According to SOGGA, the (110) facet of GaFeMn₂ [Fm3̄m, No. 225] (thickness t = 4.1 Å) has an electronic density of states near the Fermi level (within about 0.2 eV) of 1.077 states/eV per atom, a spin polarization near the Fermi level of -18.97 % and a largest atomic spin magnetic moment of 3.102 μ_B.
At the PBEsol level, the (010) facet of CuAl₂ [P2₁/m, No. 11] (thickness t = 5.6 Å) shows a surface formation energy of 1.15 J m-2.
According to r2SCAN50, Ba2SiGeN4 [I-4] has a theoretical E_gap of 6.34 eV.
At the PBEsol level, a neutral La-site vacancy in GaNi₂La₂ [Cmmm, No. 65] (pure-element reservoirs, 30-atom supercell) shows a defect formation enthalpy ΔH_f of 3.19 eV.
According to PBEsol, a Li substitutional on Mn (3-fold site) in Mn₂₃C₆ [Fm3̄m, No. 225] (on 1 of 23 sublattice sites) (remark: doubtful) has an electronic density of states near the Fermi level (within about 0.4 eV) of 1.040 states/eV per atom, a spin polarization near the Fermi level of 7.60 %, a net spin magnetisation per cell of 8.589 μ_B and a largest atomic spin magnetic moment of 1.884 μ_B.
According to r2SCAN+rVV10, an Al substitutional on Ga (next to 8 Ga and 4 Hf) in ordered Hf₀.₅Zr₀.₅Ga₃ [P4/mmm, No. 123] (on 1 of 24 sublattice sites) has an electronic density of states near the Fermi level (within about 0.4 eV) of 0.374 states/eV per atom.
At the r2SCAN+rVV10 level, SnVGe [P3₂12, No. 153] shows an electronic density of states near the Fermi level (within about 0.4 eV) of 0.453 states/eV per atom, a spin polarization near the Fermi level of 5.18 %, a largest atomic spin magnetic moment of 1.098 μ_B and an excess enthalpy over a mechanical mixture of P6222 VGe₂ and P6222 VSn₂ of 54.82 meV/atom.
At the r2SCAN+D4 level, ordered Cd₀.₂₅Hg₀.₂₅Zn₀.₅S₀.₇₅Se₀.₂₅ [Cm, No. 8] (remark: doubtful: it includes the strain energy of another functional's geometry) shows a heat of formation of -0.72 eV atom⁻¹.
According to AM05, a two-dimensional crystal of Ti₂ZrSe₆ (remark: doubtful) has a WF of 5.36 eV.
At the r2SCAN level, the (112̄0) facet of MnTlAsI₆ [P312, No. 149] (thickness t = 14.6 Å) shows an E_vac − E_CBM of 4.18 eV.
According to TM, Cd₆S₄SeTe [P3m1, No. 156] has a theoretical ε(lowest unoccupied) − ε(highest occupied) of 0.057 eV.
According to HSE06, a Li substitutional on Ag in AlAgS₂ [P3m1, No. 156] (on 1 of 9 sublattice sites) has a theoretical width of the largest electronic gap close to E_F of 2.966 eV and a theoretical ε(lowest unoccupied) − ε(highest occupied) of 2.966 eV. In the lab, undoped AlAgS2 (I-42d) shows a band gap of 3.13 eV (single crystal, room-temperature gap).
At the PBEsol level, Cu substituting for Ga in Ga2S2Te [I41md] (1 in 16) (remark: doubtful) shows a substitutional energy of 2.33 eV.
At the PET-OMat-S (machine-learned potential) level, AlPtTa [F4̄3m, No. 216] shows a modulus of rigidity (Hill average) of 68.24 GPa, a polycrystalline Young's modulus (Hill) of 179.9 GPa, a C11 of 242.0 GPa, a C12 of 126.0 GPa, a C44 of 76.08 GPa and a ν (Hill average) of 0.318.
At the r2SCAN level, Ni₂CoMgN [P4/mmm, No. 123] shows an electronic density of states near the Fermi level (within about 0.4 eV) of 0.450 states/eV per atom, a spin polarization near the Fermi level of -31.21 %, a modulus of rigidity (Hill average) of 88.07 GPa, a polycrystalline Young's modulus (Hill) of 227.8 GPa, a C11 of 323.8 GPa and a C12 of 108.8 GPa.
According to AM05, GaInRh₃S₂ [R3̄m, No. 166] has a theoretical E_gap of 0.00 eV.
At the PET-OMat-S (machine-learned potential) level, SnZrHf [P6̄2m, No. 189] shows an average volume per atom of 22.8 Å^3/atom.
At the PBEsol level, a neutral S interstitial in MnIn₃Mg₂S₈ [R3̄m, No. 166] (cell size N_atoms = 28) shows an electronic density of states near the Fermi level (within about 0.4 eV) of 0.146 states/eV per atom, a spin polarization near the Fermi level of 57.63 %, a net spin magnetisation per cell of 8 μ_B and a largest atomic spin magnetic moment of 3.554 μ_B.
According to PBEsol, Co₄Rh [R3̄m, No. 166] has an average volume per atom of 11.3 Å^3/atom.
According to PBEsol, a W substitutional on Pd in B2 AlPd [Pm3̄m, No. 221] (on 1 of 16 sublattice sites) has an electronic density of states near the Fermi level (within about 0.4 eV) of 0.356 states/eV per atom.
According to r2SCAN, a K substitutional on Na in Bi₂Na [Fd3̄m, No. 227] (12.5% K doping) (remark: doubtful: the k-mesh, or the interpolation on it, may be too coarse) has an average distance from the impurity site to the 16 nearest atoms of 3.975 angstrom and a relative change in volume per atom of -0.870 %.
According to optPBE-vdW, a neutral La-site vacancy (12-fold site) in Ga₂Ni₃La₂ [P2₁/m, No. 11] (cell size N_atoms = 28) has an electronic density of states near the Fermi level (within about 0.4 eV) of 0.655 states/eV per atom.
At the r2SCAN+rVV10 level, Ba3Lu2O6 [I4/mmm] shows a hole effective mass m_h* harmonically averaged over directions of 1.816 m0.
According to PBEsol, D019 Ir₃W has an electronic density of states near the Fermi level (within about 0.4 eV) of 0.553 states/eV per atom.
According to PBEsol, NiScC₂ [P4/nmm, No. 129] has an electronic density of states near the Fermi level (within about 0.2 eV) of 0.424 states/eV per atom.
According to r2SCAN, MnSe [P63mc] (remark: not the ground state) has a largest atomic spin magnetic moment of 4.492 μ_B.
At the r2SCAN level, ordered AgCl₀.₅I₀.₅ [I4̄2d, No. 122] shows a conduction-band effective mass of 0.25 m0.
At the r2SCAN level, Pd₅PtLa₈ [I4̄, No. 82] shows an electronic density of states near the Fermi level (within about 0.4 eV) of 0.952 states/eV per atom.
At the r2SCAN level, ordered Cd₀.₅Hg₀.₅S₀.₂₅Se₀.₇₅ [Amm2, No. 38] (remark: doubtful: the gap is so narrow that the bands may be inverted) shows a conduction-band effective mass of 0.03 m0.
At the LDA level, Zn₈RhMg₃ [R3m, No. 160] (remark: doubtful) shows an electronic density of states near the Fermi level (within about 0.4 eV) of 0.221 states/eV per atom.
At the LDA level, Nb₂Ba₄O₉ [P6₃/m, No. 176] shows a theoretical width of the largest electronic gap close to E_F of 3.571 eV and a theoretical ε(lowest unoccupied) − ε(highest occupied) of 3.571 eV.
According to HISS, PbSe₂ [I4/mcm, No. 140] has a theoretical width of the largest electronic gap close to E_F of 0.452 eV and a theoretical ε(lowest unoccupied) − ε(highest occupied) of 0.452 eV.